{"compound": "Rb2AsGeH", "space_group": "P21/m", "method": "HSE06", "computed band gap [eV]": 0.93}
{"compound": "HfPtSnS6", "space_group": "Cm", "method": "HSE06+D3(BJ)", "computed band gap [eV]": 2.05}
{"compound": "K3TaSeTe3", "space_group": "R3m", "system": "[0001] axis strained uniaxially by +0.5%", "method": "PBEsol", "computed band gap [eV]": 1.26}
{"compound": "VN", "space_group": "I41md", "method": "HSE06", "computed band gap [eV]": 0.40, "expt.": "VN (NaCl type, Fm-3m): band gap 0 eV (a metal, no gap)"}
{"compound": "CdI2-type YbI2", "space_group": "P-3m1", "method": "HSE06+D3", "remark": "doubtful: two programs disagree under rVV10; 4f levels left out", "computed band gap [eV]": 4.75}
{"compound": "Ti2Co", "space_group": "I4/mmm", "system": "ε = +2.4% along [110], all other strain components zero", "method": "r2SCAN-L", "computed band gap [eV]": 0.00, "expt.": "unstrained Ti2Co (Fd-3m): band gap 0 eV (a metal, no gap)"}
{"compound": "C6F8O4", "space_group": "P-1", "system": "[100] axis strained uniaxially by +1.5%", "method": "HSE06+D3", "computed band gap [eV]": 4.46}
{"compound": "Sc2Ru3Co", "space_group": "R-3m", "system": "[0001] axis strained uniaxially by -1%", "method": "PBEsol+DMFT", "computed band gap [eV]": 0.00}
{"compound": "Ge3Bi2Se2Te4", "space_group": "R3m", "method": "r2SCAN+rVV10", "remark": "doubtful: the gap is so narrow that the bands may be crossed or inverted", "computed band gap [eV]": 0.03}
{"compound": "RhNiAgTi3", "space_group": "Amm2", "system": "on the lattice of RhNiAgAl3", "method": "vdW-DF", "computed band gap [eV]": 0.00}
{"compound": "Mo4CrMn3", "space_group": "P4/mmm", "system": "lattice parameters set to V4CrMn3 values", "method": "r2SCAN", "computed band gap [eV]": 0.00}
{"compound": "Ga2Al4P3Sb3", "space_group": "P-4m2", "system": "(001) biaxial strain, ε∥ = -3.6%, ε⊥ = 0", "method": "PBEsol+D3", "computed band gap [eV]": 0.23}
{"compound": "Hg2SnSiP4", "space_group": "Aem2", "method": "HSE06", "computed band gap [eV]": 0.69}
{"compound": "Co3Ni2", "space_group": "P-3m1", "method": "PBEsol", "computed band gap [eV]": 0.00}
{"compound": "AgCuSe", "space_group": "P63/mmc", "system": "lattice parameters set to NaCuSe values", "method": "HSE06", "computed band gap [eV]": 0.00}
{"compound": "Pb2GeCl6", "space_group": "R-3m", "method": "HSE06", "computed band gap [eV]": 3.27}
{"compound": "CaCdV2O7", "space_group": "C2", "method": "r2SCAN+D3(BJ)-ATM", "computed band gap [eV]": 3.34}
{"compound": "Hf6MoSi", "space_group": "Pm-3", "method": "r2SCAN", "computed band gap [eV]": 0.00}
{"compound": "Na2BeGeP2", "space_group": "P3m1", "system": "lattice parameters set to Na2BeGeAs2 values", "method": "HSE06", "computed band gap [eV]": 1.65}
{"compound": "C12H6N2O2S2", "space_group": "P21/c", "system": "at 6 GPa", "method": "r2SCAN0", "computed band gap [eV]": 2.14}
{"compound": "HfZr2Ru4Ge2Si2", "space_group": "Immm", "method": "HSEsol", "computed band gap [eV]": 0.00}
{"compound": "Hg3ZnS2Te2", "space_group": "P3m1", "system": "biaxially strained by -2.4% in the (0001) plane", "method": "MS2", "computed band gap [eV]": 0.00}
{"compound": "Mo4CoRh", "space_group": "F-43m", "method": "PBEsol", "computed band gap [eV]": 0.00}
{"compound": "Ti2BN", "space_group": "Cmcm", "system": "[010] axis strained uniaxially by +3%", "method": "r2SCAN-L", "computed band gap [eV]": 0.00}
{"compound": "Zn2AlBiO6", "space_group": "R3", "method": "LDA", "computed band gap [eV]": 0.45}
{"compound": "Cu9In2Ge", "space_group": "P4/mmm", "system": "+1% biaxial strain in the (110) plane", "method": "optB88-vdW", "computed band gap [eV]": 0.00}
{"compound": "CoGe2", "space_group": "P42/mnm", "system": "+1% biaxial strain in the (001) plane", "method": "r2SCAN+SOC", "computed band gap [eV]": 0.00, "expt.": "unstrained CoGe2 (phase not stated): band gap 0 eV (metallic, no gap)"}
{"compound": "VMoNi8", "space_group": "P4/m", "system": "[100] axis strained uniaxially by -0.8%", "method": "r2SCAN", "computed band gap [eV]": 0.00}
{"compound": "Mg2Sc2Pd3Pt9", "space_group": "I4/mmm", "method": "r2SCAN", "computed band gap [eV]": 0.00}
{"compound": "BaSn2O3", "space_group": "C2/c", "system": "2 GPa", "method": "GW (G₀W₀@HSE06)", "computed band gap [eV]": 2.32}
{"compound": "Sr2AuAl", "space_group": "R3m", "system": "lattice parameters set to Sr2RhAl values", "method": "PBEsol", "computed band gap [eV]": 0.00}
{"compound": "Y3GaO6", "space_group": "Cmc21", "system": "biaxially strained by -1% in the (001) plane", "method": "HSE06", "computed band gap [eV]": 5.61, "expt.": "unstrained Y3GaO6 (Cmc21): band gap 5.49 eV (powder, UV-visible absorption)"}